Computed values

Task: estimate the DFT (r2SCAN) result for tetragonal BaFeH₈ (I-4m2).
Answer: V/N 9.3 Å^3/atom

Q: What does DFT (r2SCAN) give for orthorhombic BiCl₂O₂Tl (Pmmn)?
A: The V/N is 20.7 Å^3/atom.

Task: estimate the DFT (r2SCAN) result for hexagonal AlLuZn (P6₃mc).
Answer: V/N 19.3 Å^3/atom

Task: estimate the r2SCAN+rVV10 result for Cs2AuO2Br (Cmcm).
Answer: V/N 25.6 Å^3/atom

Q: What does r2SCAN+rVV10 give for GaBAs2 (I-42d)?
A: The V/N is 17.6 Å^3/atom.

Task: estimate the DFT (r2SCAN) result for orthorhombic CaK₂MgP₂ (Ibam).
Answer: V/N 28.1 Å^3/atom

Task: estimate the r2SCAN+U result for monoclinic Cd₂MnO₆U (C2/c).
Answer: V/N 14.2 Å^3/atom

Q: What does DFT (r2SCAN) give for orthorhombic Bi₂O₃ (Pna2₁)?
A: The V/N is 16.9 Å^3/atom.
When Bi2O3 (P-421c) is measured, the volume is 16.88 Å³/atom (diffraction).

Task: estimate the DFT (PBEsol) result for spinel LiO₄Ti₂.
Answer: V/N 10.4 Å^3/atom
Experiment gives it a volume of 10.55 Å³/atom (diffraction).

Task: estimate the DFT (r2SCAN) result for EuZn5 (P6/mmm).
Answer: V/N 17.5 Å^3/atom
When it is measured, the volume is 18.40 Å³/atom (diffraction).

Q: What does DFT (r2SCAN) give for monoclinic FeLi₂NiO₄ (P2/m)?
A: The V/N is 8.7 Å^3/atom.

Task: estimate the r2SCAN+rVV10 result for zinc-blende InSb (F-43m).
Answer: V/N 34.7 Å^3/atom
In experiments on it, the volume is 33.98 Å³/atom (diffraction).

Task: estimate the r2SCAN+rVV10 result for orthorhombic CsCu₄Sb₂ (Cmmm).
Answer: V/N 23.1 Å^3/atom

Q: What does DFT (r2SCAN) give for tetragonal As₂Co₂Y (I4/mmm)?
A: The V/N is 15.7 Å^3/atom.

Task: estimate the DFT (r2SCAN) result for tetragonal GeTaV (P4/nmm).
Answer: V/N 15.2 Å^3/atom

Task: estimate the r2SCAN+rVV10 result for tetragonal AgNa₂TaTe₄ (P-42m).
Answer: V/N 44.2 Å^3/atom